Within r2SCAN+rVV10, the (110) surface of LiZnAsO4 in I-4 is found to have a surface energy σ of 0.8 J m-2. orthorhombic ZnGeN2 in Pna21 (elements: metals) was studied in r2SCANh, where its formation energy E_f of the most favorable swap defect between two different elements equals 2.04 eV. Within r2SCAN, SrTm2S4(100) surface in #62 (remark: 4f levels left out) is found to have an ionization potential (IP) of 5.1 eV. ScMg2Ni in #139 was studied in r2SCAN, where its net magnetization equals 0.0 Bohr magnetons per atom. Hg4CdS5(11-22) surface in #156 was studied in r2SCAN+rVV10, where its surface energy σ equals 0.4 J m-2. Cd4ZnTe5(132) surface in #82 (against: Si) was studied in band alignment (HSE06, as a correction to r2SCAN+rVV10), where its ΔE_c relative to Si (HSE06, lowest-energy surface) equals 0.31 eV, its HSE06 hole injection barrier from silicon at the most stable surface equals 0.25 eV and its lowest barrier to carrier injection from silicon with the HSE06 hybrid functional equals 0.25 eV. MoAlSi in #153 was studied in r2SCAN, where its volumetric mass density equals 5.90 g cm⁻³, its decomposition energy (negative if stable) equals 17 meV/atom, its cohesion energy equals 5.03 eV/atom and its DOS at E_F equals 0.54 per eV per atom. Experimentally, Mn5O8 (C2/m) has a volume of 10.42 Å³/atom (diffraction). Mn5O8 in C2/m was studied in r2SCANh, where its atomic volume equals 10 Å^3/atom. defect chalcopyrite ZnGa2Te4 in I-4 was studied in DD-RSH-CAM with spin-orbit coupling, where its calculated bandgap difference (lowest direct − fundamental, DD-RSH-CAM) equals 0.24 eV. PrRuSnH2 in #194 was studied in r2SCAN (remark: 4f moments left out), where its net magnetization equals 0.0 Bohr magnetons per atom. 2H-niobium ditelluride was studied in rev-vdW-DF2, where its net magnetization equals 0.0 Bohr magnetons per atom. Within r2SCAN, Y3Pt4Si4(121) surface in #71 is found to have a WF of 3.9 eV. Within r2SCANh, Mg27Se26S in Fm-3m is found to have an atomic volume of 20 Å^3/atom. Within r2SCAN, Ba3O2Br in #164 is found to have an atomic volume of 25 Å^3/atom. Within r2SCAN+U, LuWO4 in #13 is found to have a bulk modulus B_0 of 177 GPa. A neutral N vacancy in Y3CdN in #74 (nitrogen-rich environment) was studied in r2SCAN, where its formation energy equals 4.6 eV.